Calculated properties

Calculations on rhombohedral ordered InP<sub>0.5</sub>Sb<sub>0.5</sub> (R3m) with SevenNet-0 (machine-learned potential) yield a bulk modulus B of 38 GPa.
With r²SCAN, we obtain for MoWSi2C4 (P3m1) (2 + 2 superlattice) (remark: doubtful: it includes the strain energy of another functional's geometry) a formation enthalpy of 0.24 eV per atom.
With rigid-ion Morse (force field), we obtain for BaSrZr2O6 (Pmma) (2 + 2 superlattice) a VRH shear modulus G of 102.0 GPa, a Young's modulus E in the Hill approximation of 257.6 GPa, a ν (Hill average) of 0.263, a v<sub>L</sub> (polycrystal) of 7.434 km/s, a transverse elastic wave velocity in the polycrystal of 4.218 km/s and a Debye temperature Θ<sub>D</sub> from the average sound velocity of 571.6 K.
With GGA-PBEsol, we obtain for trigonal ordered Y<sub>2</sub>Al<sub>0.5</sub>Ga<sub>0.5</sub>N<sub>3</sub> (P-3m1) (1:1 superlattice) a direction-averaged hole mass m<sub>h</sub> (harmonic mean) of 0.494 m₀.
Calculations on a sheet of MoS2 (two layers, turned 180°, S over Mo) with PBE+D3(BJ) yield an E<sub>vac</sub> − E<sub>VBM</sub> of 5.44 eV.
With PW91, we obtain for hP12-tungsten diboride (P6<sub>3</sub>/mmc) (remark: doubtful: it includes the strain energy of another functional's geometry) a formation enthalpy of -0.32 eV per atom.
Calculations on a sheet of iron(II) iodide (untwisted bilayer, I over a subsurface I site of the other layer) with rev-vdW-DF2 yield a unit-cell parameter a of 3.960 Å, a nearest-neighbor distance averaged over all atoms of 2.803 Å, an out-of-plane distance between the outermost atoms of 9.961 Å and a spacing d between monolayer centers in the bilayer of 6.716 Å.
With GGA-PBEsol, we obtain for a sheet of tungsten ditelluride (remark: doubtful: it includes the strain energy of another functional's geometry) a formation enthalpy of -0.01 eV per atom.
Calculations on trigonal ordered MoS<sub>0.5</sub>Se<sub>1.25</sub>Te<sub>0.25</sub> (P3m1) with GGA-PBEsol (remark: doubtful: it includes the strain energy of another functional's geometry) yield a formation enthalpy of -0.70 eV per atom.
Calculations on hexagonal WSeTe (P-6m2) with PBE+D3(BJ) yield a unit-cell parameter a of 3.386 Å, a c lattice constant of 13.28 Å, a D<sub>calc</sub> of 9.838 g/cm^3, a nearest-neighbor distance averaged over all atoms of 2.633 Å and a mean W–neighbor distance (6 nearest neighbors) of 2.633 Å.
Calculations on trigonal VSnS<sub>4</sub> (P-3m1) with RPBE yield an average DOS within approximately ±0.4 eV of the Fermi level of 0.397 states/eV per atom, a spin polarisation of the electronic states near the Fermi level of 80.05 % and a highest spin magnetic moment among all atomic sites of 1.059 μB.
With PET-OMat-S (machine-learned potential), we obtain for trigonal ordered Zn<sub>0.5</sub>Hg<sub>0.5</sub>S (P3m1) a bulk modulus B of 58 GPa.
Calculations on tetragonal ordered InNa<sub>0.5</sub>Li<sub>0.5</sub>O (P4/mmm) (2:2 superlattice) with GGA-PBE yield a D<sub>calc</sub> of 5.113 g/cm^3, a nearest-neighbor distance averaged over all atoms of 2.259 Å, a unit-cell parameter a of 3.244 Å, a c lattice constant of 18.00 Å, a mean Li–neighbor distance (4 nearest neighbors) of 2.294 Å and a mean Na–neighbor distance (4 nearest neighbors) of 2.294 Å.
With GGA-PBE, we obtain for tetragonal ordered Ta<sub>0.5</sub>Nb<sub>0.5</sub>O<sub>2</sub>F (P4/mmm) (1:1 superlattice) (remark: doubtful) a direction-averaged hole mass m<sub>h</sub> (harmonic mean) of 1.699 m₀.
Calculations on rutile tin dioxide (P4<sub>2</sub>/mnm) with rigid-ion Morse (force field) yield a bulk modulus B of 214 GPa. Experimentally, it has a bulk modulus of 203 GPa (polycrystal, ultrasonic).
Calculations on trigonal HfSeS (P-3m1) (2:2 superlattice) with HSE06@PBE yield a calculated E<sub>g</sub> of 0.96 eV.
With GGA-PBEsol, we obtain for Zr2TaTiSi4 (Pm) (2 + 2 superlattice) a mean Ti–neighbor distance (7 nearest neighbors) of 2.631 Å and a mean Ta–neighbor distance (7 nearest neighbors) of 2.662 Å.
With LDA, we obtain for a sheet of MoSTe (remark: doubtful) an EA of 4.91 eV.
Calculations on trigonal ordered KSn<sub>0.5</sub>Ge<sub>0.5</sub>Sb (P3m1) (2:2 superlattice) with r²SCAN yield a D<sub>calc</sub> of 4.112 g/cm^3, a nearest-neighbor distance averaged over all atoms of 3.062 Å, a unit-cell parameter a of 4.292 Å, a c lattice constant of 25.97 Å, a mean Sn–neighbor distance (3 nearest neighbors) of 2.873 Å and a mean Ge–neighbor distance (3 nearest neighbors) of 2.788 Å.
With r²SCAN, we obtain for trigonal HfZrNbN<sub>3</sub> (P3m1) a volume per atom of 11.5 A^3/atom.
With r²SCAN, we obtain for AgAuCu2Sn2 (P4/mmm) (2 + 2 superlattice) a formation enthalpy of 0.01 eV per atom.
With GFN1-xTB (tight binding), we obtain for tetragonal ordered Al<sub>0.25</sub>In<sub>0.25</sub>Ga<sub>0.5</sub>As (P-4m2) (1:1 superlattice) a volume per atom of 23.9 A^3/atom.
With PBE+D3(BJ), we obtain for a sheet of CuI (two layers, parallel, I over Cu) an EA of 2.83 eV.
With GGA-PBEsol, we obtain for NaCl-type barium selenide a CBM effective mass of 0.38 m₀.